DFT results

The (40-1) surface of AcPt$_2$Si$_2$ (space group No. 12) was studied in DFT (r2SCAN), where its surface energy per unit area equals 1.17 J/m².
Within r²SCAN+rVV10, CsCl-type YRh is found to have a crystal density of 8.09 g/cm^3, an E$_{compound}$ − E$_{competing}$ phases of -87 meV atom⁻¹, an E$_{coh}$ of 5.95 eV/atom and a density of states at the Fermi level of 0.43 per eV per atom.
LaZrSb (space group No. 139) was studied in r²SCAN+rVV10, where its crystal density equals 6.95 g/cm^3, its E$_{compound}$ − E$_{competing}$ phases equals 55 meV atom⁻¹, its E$_{coh}$ equals 5.27 eV/atom and its density of states at the Fermi level equals 0.75 per eV per atom.
Within VASP (PBEsol), aluminum-doped 4H-SiC with a doping concentration of 10^20.2 cm⁻³, annealed at 1200 °C after growth at 2000 °C, an anion share of 0.5 and a hydrogen pressure of 10^−1 bar (remark: hydrogen from H2 or its compound with the anion, whichever gives it the lower chemical potential) is found to have a log10 p (cm^-3) of 19.77, a log₁₀ of the concentration of compensating charges in cm⁻³ of 16.68, a log10 of the solubility limit in cm⁻³ of 20.45 and a chemical potential excess over saturation of -0.255 eV.
Within hybrid DFT (HSE06), Cs2S2 (space group Immm) is found to have a calculated minimum direct energy gap of 2.95 eV.
The (102) surface of ThCr2Si2-type BaPd2As2 (space group I4/mmm) was studied in DFT (r2SCAN), where its surface energy per unit area equals 0.61 J/m².
Within DFT (r2SCAN), the (21-30) surface of SrPd$_5$ (space group No. 191) is found to have a work function Φ of 3.83 eV.
Within r²SCAN+rVV10, Chevrel-phase SnMo$_6$Se$_8$ is found to have a volume per atom of 20.9 Å³ per atom.
Within DFT (r2SCAN), TlSr$_2$TaO$_6$ (space group No. 146) is found to have an E$_{ST}$(h⁺) of 0.55 eV and a STH level depth of 1.66 eV.
The (010) surface of La$_2$CuSi$_2$ (space group No. 63) was studied in DFT (r2SCAN), where its surface energy per unit area equals 0.55 J/m².
ilmenite-type sodium niobate (space group No. 148) was studied in DFT (r2SCAN), where its calculated minimum direct energy gap equals 4.57 eV. Experiment gives NaNbO3 (Pbcm) a smallest direct gap of 4.45 eV (295 K, spectroscopic ellipsometry).
The (11-20) surface of CePa$_2$ (space group No. 191) was studied in DFT (PBE), where its work function Φ equals 3.30 eV.